Relaxed structures from a DFT study of interstitial N in ZrSiO4 (I41/amd)

They can include metastable forms and reference structures, such as a clean host or a free molecule. Learned potentials proposed many of the starting structures, and made any amorphous part.

A periodic cell (NO168Si42Zr42, charge +1), relaxed in r2SCAN with forces of up to 0.13 eV/Å left:
253
Lattice="-13.2452 0 5.988 -6.6226 -13.2452 0 3.3113 3.3113 14.9701" pbc="T T T"
O -4.544 -8.283 0.321
Si -3.319 -4.981 0.746
O -6.616 -10.382 1.116
O -0.891 0.117 1.262
N -6.29 -12.858 1.468
O -9.993 -12.818 1.813
O -3.319 -6.204 1.815
O -3.344 -3.775 1.834
Zr -3.341 -1.687 2.234
Si -6.628 -4.948 2.251
Si -6.523 -11.325 2.397
O -7.835 -8.287 2.667
O -5.412 -8.301 2.676
O -5.412 -1.658 2.671
O -1.239 -1.745 2.686
O -12.025 -11.579 3.326
O -7.8 -11.493 3.345
O -7.848 -4.956 3.318
O -5.411 -4.961 3.322
O -5.331 -11.362 3.441
Zr -9.941 -11.59 3.742
Zr -9.935 -4.971 3.744
Zr -3.321 -4.968 3.742
Si -6.629 -1.651 3.745
Si -6.627 -8.261 3.759
O -9.933 -9.5 4.166
O -9.931 -7.064 4.164
O -3.321 -7.057 4.166
O -9.922 -2.878 4.161
O -3.328 -2.874 4.166
O -3.292 -0.433 4.156
O -13.253 -9.51 4.814
O -13.25 -7.075 4.811
O -6.626 -7.036 4.816
O -6.628 -2.869 4.818
O -6.624 -0.431 4.814
O -0.007 -0.411 4.791
O -6.642 -9.468 4.851
Zr -13.247 -11.595 5.246
Si -9.936 -8.28 5.241
Zr -13.25 -5.008 5.225
Zr -6.628 -4.954 5.244
Si -9.927 -1.666 5.241
Si -3.308 -1.65 5.234
Zr -6.609 -11.569 5.31
O -17.826 -11.608 5.682
O -15.365 -11.601 5.66
O -11.151 -11.591 5.66
O -8.713 -11.589 5.666
O -11.16 -4.975 5.663
O -8.721 -4.963 5.666
O -4.537 -4.96 5.662
O -2.094 -4.959 5.659
O -15.345 -8.291 6.311
O -11.159 -8.284 6.309
O -8.719 -8.271 6.317
O -4.531 -8.279 6.312
O -11.14 -1.71 6.315
O -2.086 -1.652 6.305
O -8.709 -1.645 6.317
O -4.527 -1.642 6.307
Si -16.578 -11.594 6.74
Si -9.933 -11.587 6.737
Zr -13.249 -8.296 6.737
Zr -6.629 -8.26 6.747
Si -9.941 -4.968 6.737
Si -3.314 -4.958 6.73
Zr -13.239 -1.792 6.697
Zr -6.615 -1.655 6.737
O -13.238 -3.803 7.15
O -13.245 -10.379 7.159
O -6.618 -10.369 7.182
O -13.252 -6.218 7.16
O -6.628 -6.18 7.162
O -6.628 -3.741 7.163
O -6.623 0.434 7.161
O 0.003 0.438 7.176
O -16.561 -10.37 7.805
O -9.93 -10.367 7.808
O -9.94 -6.186 7.811
O -3.314 -6.177 7.8
O -9.941 -3.75 7.814
O -3.313 -3.739 7.803
O -9.972 0.44 7.822
O -3.307 0.44 7.809
Si -13.231 -11.595 8.235
Zr -16.549 -8.282 8.238
Zr -9.939 -8.276 8.233
Zr -3.311 -8.271 8.22
Si -13.25 -5.011 8.241
Si -6.628 -4.961 8.235
Zr -9.92 -1.66 8.235
Zr -3.311 -1.646 8.23
Si 0.008 1.654 8.255
O -14.465 -8.29 8.659
O -12.028 -8.289 8.659
O -7.844 -8.279 8.66
O -5.403 -8.276 8.661
O -12.052 -1.653 8.661
O -5.404 -1.652 8.656
O -1.218 -1.659 8.655
O -7.844 -1.649 8.661
O -14.448 -11.591 9.308
O -12.015 -11.591 9.305
O -14.472 -4.979 9.304
O -12.031 -4.981 9.308
O -7.847 -4.963 9.307
O -5.407 -4.963 9.304
O -1.215 1.655 9.317
O 1.23 1.654 9.32
Zr -9.929 -11.583 9.73
Si -13.246 -8.287 9.733
Si -6.624 -8.279 9.732
Zr -9.937 -4.967 9.732
Zr -3.313 -4.946 9.712
Si -13.266 -1.667 9.75
Si -6.621 -1.652 9.733
Si 0.001 -1.66 9.729
Zr -16.499 -11.581 9.767
O -3.311 -7.039 10.132
O -3.315 -2.862 10.147
O -16.523 -9.493 10.165
O -9.937 -9.494 10.154
O -9.938 -7.055 10.155
O -9.949 -2.867 10.15
O -9.941 -0.43 10.157
O -3.31 -0.426 10.152
O -13.245 -9.503 10.809
O -6.622 -9.497 10.811
O -13.249 -7.065 10.803
O -6.628 -7.059 10.804
O -13.237 -2.875 10.823
O -6.625 -2.873 10.803
O -6.621 -0.433 10.805
O 0.006 -0.44 10.797
Si -16.553 -8.271 11.231
Si -9.941 -8.275 11.225
Si -3.313 -8.261 11.183
Zr -13.248 -4.977 11.232
Zr -6.628 -4.964 11.224
Si -9.94 -1.651 11.23
Si -3.315 -1.645 11.223
Zr -0.001 1.647 11.235
Zr -6.601 1.654 11.236
O -4.534 -4.938 11.638
O -2.091 -4.939 11.639
O -17.758 -11.607 11.695
O -15.318 -11.593 11.666
O -11.155 -4.963 11.652
O -8.716 -4.964 11.651
O -4.525 1.665 11.652
O -2.09 1.675 11.653
O 2.093 1.678 11.672
O -15.337 -8.266 12.306
O -11.155 -8.274 12.303
O -8.719 -8.278 12.297
O -4.526 -8.253 12.27
O -8.717 -1.656 12.299
O -2.097 -1.652 12.296
O -11.158 -1.644 12.304
O -4.534 -1.647 12.298
Zr -13.244 -8.281 12.727
Zr -6.647 -8.287 12.714
Si -9.935 -4.964 12.723
Si -3.313 -4.914 12.699
Zr -13.244 -1.661 12.735
Zr -6.625 -1.658 12.725
Zr -0.008 -1.667 12.719
Si -9.91 1.65 12.749
Si -3.308 1.671 12.725
O -13.245 -6.188 13.147
O -6.607 -6.195 13.148
O -6.622 -3.752 13.147
O -0.045 0.422 13.118
O -13.242 -10.371 13.156
O -6.607 -10.382 13.17
O -13.244 -3.749 13.152
O -6.618 0.433 13.154
O -16.538 -10.37 13.81
O -9.937 -10.358 13.799
O -9.932 -6.185 13.795
O -3.313 -6.148 13.76
O -9.933 -3.746 13.797
O -3.313 -3.722 13.798
O -9.906 0.433 13.821
O -3.316 0.449 13.793
Zr -3.314 -8.184 14.081
Zr -9.937 -8.271 14.224
Si -13.243 -4.97 14.222
Si -6.618 -4.972 14.218
Zr -9.931 -1.658 14.225
Zr -3.314 -1.625 14.215
Si -0.021 1.616 14.217
Si -6.622 1.653 14.226
O -14.465 -8.278 14.648
O -12.023 -8.278 14.649
O -7.828 -8.264 14.631
O -5.38 -8.284 14.644
O -12.024 -1.66 14.646
O -7.842 -1.664 14.646
O -5.402 -1.657 14.647
O -1.225 -1.662 14.641
O -14.464 -4.969 15.292
O -12.024 -4.971 15.294
O -7.834 -4.975 15.295
O -5.392 -4.97 15.288
O 1.182 1.486 15.285
O -1.244 1.649 15.287
O -7.838 1.654 15.305
O -5.405 1.656 15.3
Si -13.245 -8.28 15.717
Si -6.622 -8.283 15.715
Zr -9.932 -4.966 15.714
Zr -3.313 -4.907 15.712
Si -6.623 -1.66 15.718
Zr -9.926 1.653 15.731
Zr -3.321 1.666 15.72
O -16.556 -9.492 16.132
O -9.928 -9.492 16.145
O -9.927 -7.056 16.143
O -9.935 -2.877 16.142
O -3.317 -0.426 16.141
O -3.312 -2.862 16.15
O -9.934 -0.435 16.157
O -13.246 -9.496 16.797
O -13.242 -7.063 16.793
O -6.6 -7.066 16.79
O -13.246 -2.879 16.791
O -6.616 -2.881 16.791
O -6.632 -0.441 16.792
Si -9.927 -8.273 17.217
Zr -13.244 -4.97 17.211
Zr -6.628 -4.968 17.216
Si -9.936 -1.661 17.218
Zr -6.622 1.648 17.219
O -11.156 -4.978 17.638
O -8.715 -4.976 17.639
O -4.537 1.666 17.644
O -8.714 1.686 17.654
O -11.151 -8.279 18.289
O -15.346 -8.25 18.262
O -11.156 -1.666 18.292
O -8.717 -1.671 18.291
Zr -13.226 -8.287 18.702
Si -9.937 -4.983 18.708
Si -9.931 1.684 18.726
O -13.266 -6.203 19.142
O -13.248 -3.76 19.135
O -6.635 2.874 19.147
O -9.919 0.431 19.77
O -9.932 2.894 19.827
Si -13.252 -4.978 20.209
O -12.03 -1.663 20.634

A periodic cell (NO168Si42Zr42, charge +3), relaxed in r2SCAN with forces of up to 0.12 eV/Å left:
253
Lattice="-13.2452 0 5.988 -6.6226 -13.2452 0 3.3113 3.3113 14.9701" pbc="T T T"
O -4.494 -8.292 0.292
Si -3.312 -4.981 0.743
O -6.851 -10.291 1.095
O -6.26 -12.802 1.296
O -3.313 -6.204 1.813
O -3.304 -3.762 1.819
O -9.96 -12.782 1.901
Si -7.945 -10.27 2.248
Si -6.629 -4.951 2.25
Zr -3.314 -1.696 2.253
O -5.428 -8.258 2.6
O -1.205 -1.643 2.649
N 0.48 0.502 2.556
O -5.396 -1.651 2.686
O -7.853 -8.674 2.775
O -12.021 -11.544 3.31
O -7.852 -4.956 3.316
O -5.407 -4.979 3.314
O -7.952 -11.359 3.41
Zr -3.308 -4.994 3.743
Si -6.508 -8.331 3.785
Zr -9.935 -4.914 3.77
Si -6.623 -1.651 3.752
Zr -10.044 -11.689 3.896
O -10.02 -9.518 4.114
O -9.909 -7.074 4.145
O -3.32 -7.089 4.15
O -9.935 -2.853 4.178
O -3.303 -2.901 4.164
O -3.297 -0.478 4.208
O -6.448 -9.569 4.81
O -13.253 -9.517 4.811
O -13.246 -7.077 4.805
O -6.675 -7.087 4.769
O -6.627 -2.877 4.818
O -6.612 -0.428 4.821
O -0.018 -0.437 4.86
Si -9.931 -8.315 5.219
Zr -13.25 -5.002 5.221
Zr -6.624 -4.96 5.234
Zr -13.298 -11.599 5.267
Zr -6.658 -11.618 5.329
Si -3.306 -1.713 5.27
Si -9.934 -1.636 5.254
O -15.357 -11.589 5.672
O -11.182 -11.629 5.716
O -8.748 -11.62 5.721
O -17.793 -11.525 5.664
O -11.154 -4.974 5.664
O -8.718 -4.973 5.656
O -4.535 -4.987 5.654
O -2.096 -4.983 5.652
O -8.69 -8.356 6.265
O -15.312 -8.293 6.314
O -11.139 -8.29 6.301
O -4.538 -8.264 6.307
O -11.156 -1.664 6.327
O -8.711 -1.654 6.32
O -4.536 -1.686 6.32
O -2.092 -1.683 6.337
Si -16.577 -11.585 6.742
Zr -13.217 -8.297 6.739
Si -9.931 -4.988 6.738
Si -3.314 -4.982 6.727
Zr -13.241 -1.791 6.735
Si -9.961 -11.611 6.802
Zr -6.615 -8.28 6.762
Zr -6.616 -1.666 6.751
O -6.632 -6.196 7.142
O -13.255 -3.803 7.147
O -13.246 -10.385 7.171
O -6.631 -10.389 7.171
O -13.239 -6.222 7.155
O -6.631 -3.761 7.154
O -6.636 0.427 7.175
O 0 0.439 7.184
O -16.55 -10.378 7.828
O -9.954 -10.378 7.839
O -9.923 -6.214 7.798
O -3.311 -6.2 7.798
O -9.923 -3.77 7.81
O -3.317 -3.762 7.802
O -9.942 0.43 7.807
O -3.329 0.414 7.851
Si -13.222 -11.603 8.245
Zr -16.518 -8.282 8.232
Zr -9.927 -8.29 8.243
Zr -3.306 -8.283 8.224
Si -13.24 -5.016 8.238
Si -6.628 -4.98 8.228
Zr -9.912 -1.696 8.237
Zr -3.309 -1.672 8.254
Si -0.002 1.651 8.269
O -14.454 -8.299 8.664
O -12.016 -8.293 8.656
O -7.835 -8.281 8.653
O -5.407 -8.278 8.656
O -12.006 -1.792 8.674
O -7.837 -1.661 8.667
O -5.403 -1.664 8.664
O -1.216 -1.656 8.667
O -18.724 -11.773 9.018
O -14.448 -11.598 9.319
O -12.018 -11.597 9.327
O -14.465 -4.993 9.297
O -12.02 -4.985 9.301
O -7.841 -4.982 9.307
O -5.408 -4.98 9.296
O -1.223 1.655 9.329
O 1.219 1.66 9.33
Zr -16.459 -11.607 9.718
Si -13.229 -8.291 9.736
Si -6.621 -8.276 9.736
Zr -9.925 -4.981 9.734
Zr -3.317 -4.969 9.702
Si -6.616 -1.659 9.74
Si 0.005 -1.65 9.736
Si -13.242 -1.64 9.734
Zr -3.305 1.65 9.767
O -16.592 -9.52 10.146
O -3.31 -7.053 10.145
O -9.955 -0.444 10.141
O -9.917 -9.498 10.172
O -9.922 -7.066 10.158
O -9.902 -2.888 10.16
O -3.311 -2.878 10.158
O -3.312 -0.437 10.172
O -13.237 -9.51 10.807
O -6.619 -9.491 10.815
O -13.236 -7.067 10.8
O -6.619 -7.062 10.818
O -13.275 -2.868 10.804
O -6.62 -2.878 10.813
O -6.622 -0.437 10.812
O 0.012 -0.433 10.813
Si -16.561 -8.298 11.225
Si -9.921 -8.277 11.24
Si -3.309 -8.272 11.206
Zr -13.241 -4.967 11.221
Zr -6.619 -4.964 11.226
Si -9.934 -1.664 11.226
Si -3.31 -1.658 11.233
Zr 0.006 1.654 11.247
Zr -6.599 1.652 11.257
O -17.79 -11.613 11.579
O -15.348 -11.596 11.641
O -11.145 -4.964 11.647
O -2.082 -4.951 11.621
O -4.532 -4.946 11.632
O -8.698 -4.984 11.663
O -4.521 1.665 11.675
O -2.082 1.661 11.671
O 2.095 1.695 11.685
O -15.338 -8.301 12.287
O -11.142 -8.277 12.312
O -8.704 -8.266 12.325
O -4.512 -8.267 12.305
O -11.158 -1.666 12.293
O -4.527 -1.652 12.312
O -8.716 -1.643 12.3
O -2.091 -1.644 12.307
Si -16.588 -11.595 12.7
Zr -13.242 -8.281 12.718
Zr -6.619 -8.283 12.71
Si -9.928 -4.965 12.72
Si -3.301 -4.938 12.671
Zr -13.247 -1.681 12.739
Zr -6.627 -1.656 12.728
Zr 0.001 -1.655 12.721
Si -3.298 1.679 12.741
O -13.244 -6.194 13.137
O -13.245 -3.758 13.139
O -13.245 -10.371 13.153
O -6.644 -10.363 13.162
O -6.544 -6.204 13.203
O -6.621 -3.751 13.163
O -6.621 0.438 13.16
O 0.008 0.436 13.167
O -16.596 -10.373 13.77
O -9.916 -10.353 13.818
O -9.934 -6.178 13.804
O -3.286 -6.152 13.753
O -9.927 -3.745 13.796
O -3.277 -3.722 13.761
O -9.966 0.439 13.781
O -3.304 0.459 13.814
Zr -9.941 -8.266 14.231
Zr -3.279 -8.236 14.165
Si -13.256 -4.977 14.207
Si -6.585 -4.958 14.243
Zr -9.938 -1.645 14.214
Zr -3.313 -1.601 14.208
Si -6.625 1.661 14.232
Si 0.002 1.659 14.231
O -14.463 -8.283 14.636
O -12.02 -8.275 14.648
O -12.021 -1.658 14.649
O -5.331 -8.463 14.667
O -7.812 -8.221 14.696
O -1.23 -1.671 14.654
O -7.843 -1.638 14.652
O -5.397 -1.636 14.656
O -14.47 -4.971 15.279
O -12.036 -4.966 15.282
O -7.823 -4.984 15.319
O -7.85 1.664 15.3
O -5.404 1.667 15.304
O -1.206 1.666 15.319
O 1.228 1.676 15.307
O -5.382 -4.873 15.352
Zr -3.215 -4.864 15.58
Si -6.573 -8.39 15.686
Si -13.248 -8.273 15.71
Zr -9.974 -4.956 15.688
Si -6.622 -1.601 15.713
Zr -9.938 1.662 15.722
Zr -3.313 1.674 15.733
O -16.555 -9.495 16.131
O -9.921 -2.876 16.142
O -9.931 -0.425 16.146
O -3.302 -0.428 16.144
O -9.921 -9.484 16.154
O -9.937 -7.042 16.151
O -3.357 -2.882 16.163
O -6.229 -7.04 16.686
O -13.244 -9.485 16.794
O -13.246 -7.055 16.783
O -13.241 -2.871 16.793
O -6.629 -2.826 16.802
O -6.626 -0.405 16.805
Si -9.945 -8.263 17.217
Zr -13.255 -4.959 17.195
Zr -6.768 -4.81 17.215
Si -9.93 -1.65 17.21
Zr -6.628 1.683 17.224
O -11.167 -4.973 17.624
O -8.748 -4.969 17.63
O -4.529 1.669 17.648
O -8.712 1.688 17.664
O -15.34 -8.273 18.282
O -11.152 -8.281 18.299
O -11.145 -1.66 18.289
O -8.708 -1.663 18.286
Zr -13.241 -8.266 18.698
Si -9.972 -4.986 18.714
Si -9.928 1.689 18.74
O -13.22 -6.187 19.12
O -13.223 -3.745 19.131
O -6.63 2.9 19.158
O -9.933 0.437 19.79
O -9.91 2.888 19.86
Si -13.195 -4.97 20.186
O -12.024 -1.666 20.632

A periodic cell (NO168Si42Zr42, charge +5), relaxed in r2SCAN with forces of up to 0.14 eV/Å left:
253
Lattice="-13.2452 0 5.988 -6.6226 -13.2452 0 3.3113 3.3113 14.9701" pbc="T T T"
O -4.486 -8.301 0.297
Si -3.298 -4.984 0.74
O -6.799 -10.327 1.091
O 0.238 0.284 1.359
O -3.295 -6.206 1.81
O -3.301 -3.759 1.812
O -9.934 -12.807 1.888
Si -7.892 -10.306 2.246
Zr -3.38 -1.707 2.244
Si -6.624 -4.949 2.251
O -5.411 -8.253 2.605
O -1.197 -1.688 2.597
O -5.413 -1.649 2.687
O -7.827 -8.703 2.767
O -12.006 -11.557 3.299
O -5.399 -4.978 3.313
O -7.844 -4.946 3.322
O -7.861 -11.406 3.401
Zr -3.305 -4.998 3.738
Si -6.498 -8.324 3.782
Zr -9.927 -4.922 3.769
Si -6.642 -1.652 3.752
Zr -10.031 -11.682 3.881
O -9.995 -9.527 4.114
O -9.894 -7.081 4.142
O -3.305 -7.084 4.146
O -9.986 -2.857 4.205
O -3.288 -2.894 4.151
O -3.263 -0.479 4.2
O -6.428 -9.563 4.811
O -13.241 -9.531 4.809
O -13.242 -7.1 4.802
O -6.677 -7.084 4.768
O -6.617 -2.874 4.819
O -6.614 -0.432 4.823
O -0.213 -0.356 4.857
Si -9.92 -8.318 5.218
Zr -13.237 -5.057 5.197
Zr -6.618 -4.957 5.231
Zr -13.295 -11.603 5.26
Si -3.29 -1.713 5.266
Si -9.975 -1.645 5.286
Zr -6.703 -11.554 5.394
O -4.524 -4.98 5.646
O -2.082 -4.968 5.643
O -17.846 -11.596 5.723
O -15.373 -11.569 5.666
O -11.185 -11.644 5.702
O -8.767 -11.581 5.718
O -11.156 -4.986 5.663
O -8.716 -4.958 5.661
O -8.681 -8.357 6.269
O -15.307 -8.321 6.316
O -11.132 -8.291 6.296
O -4.535 -8.25 6.301
O -8.712 -1.668 6.321
O -4.513 -1.677 6.316
O -2.059 -1.719 6.319
O -11.182 -1.675 6.41
Zr -13.335 -1.873 6.575
Si -16.58 -11.595 6.741
Zr -13.212 -8.313 6.74
Si -9.933 -4.981 6.738
Si -3.302 -4.974 6.721
Zr -6.574 -1.671 6.726
Si -9.979 -11.608 6.803
Zr -6.609 -8.248 6.771
O -13.246 -6.222 7.142
O -6.63 -6.18 7.139
O -6.615 -3.748 7.15
O -13.232 -10.396 7.164
O -6.648 -10.372 7.191
O -13.184 -3.782 7.181
O -6.634 0.415 7.174
O -0.003 0.45 7.199
O -9.967 -10.378 7.841
O -9.915 -6.202 7.803
O -3.3 -6.193 7.789
O -9.947 -3.752 7.81
O -3.308 -3.755 7.797
O -9.912 0.405 7.795
O -3.309 0.409 7.838
O -16.599 -10.411 7.857
Si -13.193 -11.611 8.238
Zr -16.508 -8.279 8.227
Zr -9.923 -8.289 8.242
Zr -3.298 -8.276 8.214
Si -13.229 -5.034 8.238
Si -6.62 -4.964 8.227
Zr -9.745 -1.694 8.242
Zr -3.285 -1.674 8.262
Si -0.005 1.661 8.286
N -12.349 0.229 8.385
O -14.45 -8.316 8.663
O -12.013 -8.293 8.652
O -7.833 -8.267 8.65
O -5.403 -8.266 8.653
O -7.775 -1.678 8.66
O -5.366 -1.658 8.658
O -1.191 -1.657 8.671
O -12.074 -1.044 8.802
O -18.652 -12.056 9.057
O -14.415 -11.594 9.318
O -11.998 -11.609 9.321
O -14.454 -4.983 9.293
O -12.011 -5.011 9.3
O -7.841 -4.953 9.299
O -5.402 -4.977 9.296
O -1.225 1.659 9.338
O 1.22 1.666 9.331
Si -13.224 -8.304 9.733
Si -6.618 -8.269 9.733
Zr -9.919 -4.994 9.736
Zr -3.306 -4.963 9.694
Zr -16.38 -11.584 9.751
Si -6.556 -1.659 9.752
Si 0.024 -1.654 9.752
Zr -3.301 1.652 9.771
Si -13.493 -1.599 9.855
O -3.297 -7.048 10.13
O -9.997 -2.842 10.112
O -9.844 -0.43 10.138
O -16.579 -9.514 10.153
O -9.912 -9.495 10.17
O -9.919 -7.063 10.159
O -3.295 -2.873 10.156
O -3.294 -0.436 10.17
O -13.167 -2.855 10.743
O -13.226 -9.517 10.808
O -6.619 -9.485 10.809
O -13.235 -7.076 10.795
O -6.625 -7.053 10.813
O -6.596 -2.878 10.813
O -6.605 -0.434 10.809
O 0.025 -0.434 10.816
Si -16.551 -8.287 11.228
Si -9.922 -8.277 11.24
Si -3.303 -8.269 11.185
Zr -13.229 -5.01 11.216
Zr -6.609 -4.963 11.226
Si -3.297 -1.656 11.235
Si -9.931 -1.646 11.225
Zr -0.005 1.656 11.242
Zr -6.577 1.651 11.266
O -17.798 -11.628 11.559
O -11.14 -4.962 11.64
O -8.699 -4.956 11.649
O -4.522 -4.939 11.627
O -2.071 -4.945 11.614
O -15.339 -11.578 11.653
O -4.517 1.665 11.673
O -2.084 1.665 11.673
O 2.082 1.705 11.661
O -15.33 -8.297 12.289
O -11.141 -8.274 12.312
O -8.704 -8.264 12.325
O -4.512 -8.256 12.281
O -8.716 -1.684 12.297
O -4.518 -1.651 12.311
O -11.174 -1.603 12.268
O -2.08 -1.645 12.31
Si -16.599 -11.595 12.693
Zr -13.235 -8.291 12.725
Zr -6.63 -8.278 12.696
Si -9.923 -4.958 12.717
Si -3.291 -4.919 12.663
Zr -6.613 -1.661 12.732
Zr 0.008 -1.665 12.724
Si -3.299 1.68 12.743
Zr -13.226 -1.673 12.8
O -13.237 -6.191 13.127
O -13.233 -3.752 13.118
O -13.235 -10.378 13.154
O -6.665 -10.36 13.155
O -6.541 -6.205 13.194
O -6.606 -3.754 13.166
O -6.621 0.433 13.156
O -0.012 0.432 13.157
O -3.282 -6.14 13.743
O -16.618 -10.372 13.758
O -9.923 -10.352 13.819
O -9.919 -6.173 13.798
O -9.935 -3.737 13.789
O -3.267 -3.718 13.766
O -9.964 0.437 13.772
O -3.308 0.46 13.813
Zr -3.298 -8.192 14.106
Zr -9.938 -8.264 14.231
Si -13.246 -4.972 14.198
Si -6.575 -4.965 14.242
Zr -9.915 -1.647 14.219
Zr -3.303 -1.6 14.21
Si -6.631 1.653 14.231
Si -0.048 1.656 14.209
O -14.455 -8.292 14.635
O -12.015 -8.281 14.647
O -5.316 -8.473 14.656
O -7.799 -8.222 14.699
O -12.01 -1.662 14.651
O -1.214 -1.679 14.652
O -7.832 -1.639 14.652
O -5.389 -1.634 14.656
O -14.459 -4.963 15.269
O -12.027 -4.963 15.273
O -7.81 -4.991 15.319
O -7.855 1.66 15.294
O -5.416 1.657 15.308
O -1.234 1.663 15.318
O 1.19 1.664 15.275
O -5.369 -4.901 15.351
Zr -3.205 -4.86 15.584
Si -6.556 -8.402 15.682
Si -13.241 -8.282 15.712
Zr -9.967 -4.961 15.686
Si -6.612 -1.606 15.717
Zr -9.938 1.661 15.701
Zr -3.346 1.671 15.727
O -16.549 -9.494 16.119
O -9.933 -7.049 16.146
O -9.91 -2.88 16.133
O -9.925 -0.429 16.146
O -3.296 -0.428 16.144
O -9.922 -9.492 16.153
O -3.354 -2.885 16.17
O -6.187 -7.076 16.706
O -13.239 -9.493 16.803
O -13.24 -7.064 16.784
O -13.23 -2.876 16.801
O -6.61 -2.835 16.8
O -6.624 -0.412 16.814
Si -9.939 -8.269 17.213
Zr -13.244 -4.969 17.189
Zr -6.751 -4.821 17.211
Si -9.922 -1.659 17.205
Zr -6.639 1.673 17.23
O -11.158 -4.991 17.622
O -8.732 -4.983 17.629
O -8.719 1.691 17.643
O -4.55 1.663 17.658
O -15.339 -8.268 18.273
O -11.144 -8.291 18.301
O -11.136 -1.681 18.286
O -8.703 -1.683 18.286
Zr -13.234 -8.279 18.689
Si -9.961 -5.008 18.705
Si -9.94 1.695 18.694
O -13.239 -6.208 19.125
O -13.204 -3.758 19.134
O -6.667 2.893 19.191
O -9.96 0.417 19.734
O -9.925 2.87 19.843
Si -13.19 -4.985 20.186
O -12 -1.648 20.639
